Calculated properties

Mn3NbHfGe4 (space group #42) by DFT-r2SCAN (remark: doubtful: it includes the strain energy of another functional's geometry) => formation energy per atom -0.2 eV per atom
ScYLi2Te4 (space group #74) by DFT-r2SCAN => me* 0.44 m0
C8H22N2O20 (space group #2), at 1.5 GPa by rVV10 (remark: doubtful: the cell's symmetry or starting geometry may have kept it from a lower structure) => a-axis lattice constant 5.840 Å, lattice constant b 7.042 Å, unit-cell edge length c 10.30 Å, mass per unit volume 1.864 g/cc, mean nearest-neighbor separation 1.137 Å, shortest bond length from C to its first coordination sphere 1.243 Å [measured: C8H22N2O20 (P-1): a = 6.237, b = 7.194, c = 10.475 Å (single crystal, 100 K, single-crystal X-ray diffraction, on the paper's own axes)]
ordered Zn0.2Hg0.8Se0.4Te0.6 (space group #12), on the lattice of CdHg4Se2Te3 by DFT-r2SCAN => DOS near EF (about ±0.2 eV) 0.449 states/eV per atom
MgMnRu2 (space group R-3m) by BEEF-vdW => DOS near EF (about ±0.4 eV) 1.074 states/eV per atom, max. atomic spin moment ms 2.447 Bohr magnetons
CoSr3C3P2N (space group #6) by DFT-HSE06 => a-axis lattice constant 9.039 Å, lattice constant b 5.720 Å, unit-cell edge length c 9.123 Å, mass per unit volume 3.432 g/cc, mean nearest-neighbor separation 1.902 Å, β angle of the conventional unit cell 117.1 °
In2Ti2O7 (space group C2/m), +1% biaxial strain in the (001) plane by DFT-PBEsol => energy difference ΔE with respect to the unstrained lattice 1.552 meV/atom, direction-averaged in-plane stress σip (positive for tension) 1.985 GPa
Zn2Rh4HfMg (space group #123) by DFT-r2SCAN => formation energy per atom -0.7 eV per atom
Zn4NaAs3 (space group #166) by PET-OMAD-S (machine-learned potential) => formation energy per atom -0.2 eV per atom
AlCr4N3 (space group #194) by AM05 => net spin moment 1.0 μ_B/atom
SiO2 (space group P6222), +1.6% uniaxial strain along [0001] by DFT (LDA) => mean atomic volume 14 Å³/atom [measured: unstrained SiO2 (P6222): volume 13.23 Å³/atom (diffraction)]
PdCN2 (space group #194) by SevenNet-l3i5 (machine-learned potential) => Debye temperature from elastic constants 361.0 K
In2Cu2Pd (space group #166) by DFT (LDA) => mean atomic volume 15 Å³/atom
ordered Al0.8Ga0.2N (space group #82) by mBJ => me* 0.32 m0
Sn2TiTaSe8 (space group #12) by DFT-HSE06 => calculated VBM–CBM gap 0.0 eV
NbCo3B2 (space group P6/mmm) by DFT (LDA) => formation energy per atom -0.5 eV per atom
In3GaNAs3 (space group R3m), at 8 GPa by SCAN+rVV10 => DOS near EF (about ±0.2 eV) 0.116 states/eV per atom
TaSn2Te6 (space group #12) by DFT (LDA) (remark: doubtful: it includes the strain energy of another functional's geometry) => formation energy per atom -0.1 eV per atom
Ga3K2 (space group #139) by HISS+SOC => calculated smallest valence-to-conduction band gap at the same k-point 0.996 eV
Zn3Cu2PdHf3 (space group #189) by MACE-MPA-0 (machine-learned potential) => second-order elastic constant C44 53.23 GPa, ν_VRH 0.367, polycrystalline longitudinal sound velocity 3.850 km s⁻¹, vt (polycrystal) 1.767 km s⁻¹, Debye temperature from elastic constants 233.1 K
Ni3RuY4 (space group #139), I4/mmm order with 50% unlike pairs by DFT-PBEsol => B0 101 GPa
CBr3F (space group #62), at 6 GPa by HSE06+D3(BJ) (remark: doubtful) => me* 2.93 m0
Sr3AsClBr2 (space group #123), -1% biaxial strain in the (001) plane by DFT-r2SCAN => me* 0.40 m0
Nb2TaSr4LiO12 (space group #139) by MN15 => calculated VBM–CBM gap 5.9 eV
Co3Cr2Mn (space group #12) by DFT-r2SCAN (remark: doubtful: a missing or small moment may come from starting with too little spin, or none) => formation energy per atom 0.3 eV per atom
ordered Zr0.5Ti2.5S4 (space group #65), +1.5% uniaxial strain along [001] by DFT-PBEsol (remark: doubtful) => energy difference ΔE with respect to the unstrained lattice 1.442 meV/atom
Al3In2Sc2N7 (space group #8), -1.6% uniaxial strain along [010] by DFT-r2SCAN => me* 0.87 m0
UPdSb2 (space group P4/nmm) by DFT-HSE06 (remark: doubtful: the cells may be in different spin or electronic states, so their differences needn't come from the stated change) => DOS near EF (about ±0.4 eV) 0.436 states/eV per atom, max. atomic spin moment ms 2.016 Bohr magnetons
Mo2ZrO8 (space group #12), -0.8% uniaxial strain along [001] by RS-DDH => calculated smallest valence-to-conduction band gap at the same k-point 4.962 eV
VRb2Cl2Br4 (space group #139), spins up-up-down by DFT (LDA) => net spin moment 0.0 μ_B/atom
LuYSrF8 (space group #12) by DFT-r2SCAN => me* 0.78 m0
Na2CsSbSe4 (space group #121), -0.8% uniaxial strain along [100] by mBEEF => calculated VBM–CBM gap 2.3 eV